Calculated properties

Compound; Symmetry; System; Method; Remark; Result; observed
Sr2SiCN4; C2/m; Sb substituting for Si, 1 in 4; DFT (PBEsol); -; "net magnetic moment of the simulation cell (spin only) 0.999 μB; largest atomic spin magnetic moment 0.178 μB"; -
Zn3STe2; P63mc, no. 186; H_i^{0} defect, 36-atom host supercell, chemical potentials taken from the elemental phases; DFT-LDA; doubtful: it includes the strain energy of another functional's geometry; E_f 0.88 eV; -
Mg2Pb3S4Se; R-3m, no. 166; (11-20) slab, t_film = 4.0 Å; optPBE-vdW; -; valence band maximum below the vacuum level 5.46 eV; -
YZnGa2; P4/mmm, no. 123; Lu_Y defect, on 1 of 8 sublattice sites; HSE06 hybrid DFT; -; near-Fermi-level density of states (DOS, window half-width ≈ 0.4 eV) 0.280 states/eV per atom; -
Sc2PdZn6; C2/m, no. 12; -; BLYP; -; computed band gap 0.00 eV; -
aluminum chloride; R-3, no. 148; -; r2SCAN+rVV10; -; atomic volume 22.0 Å³ per atom; AlCl3 (C2/m): volume = 22.09 Å³/atom (diffraction)
Y2RhAl4Ge2; I4/mmm, no. 139; (100) slab, t_film = 6.2 Å; HSE06 hybrid DFT; -; near-Fermi-level density of states (DOS, window half-width ≈ 0.2 eV) 0.370 states/eV per atom; -
LaPd4Ge2; P42/mnm, no. 136; (001) slab, t_film = 5.9 Å; r2SCAN meta-GGA; -; "average nearest-neighbor distance 2.571 Å; geometric slab thickness excluding atomic radii 4.204 Å; shortest nearest-neighbor distance 2.470 Å"; -